| Crystal | Symmetry | Functional | Result | expt. |
|---|---|---|---|---|
| Pb2FeNbO6 | P4/mmm | PBEsol+DMFT | calculated band gap 0.00 eV | PbFe0.5Nb0.5O3 (perovskite, Cm): band gap 2.67 eV (ceramic) |
| BaPt₂B₂C | No. 139 | HSE06 | electronic density of states near the Fermi level (within about 0.2 eV) 0.125 states/eV per atom | - |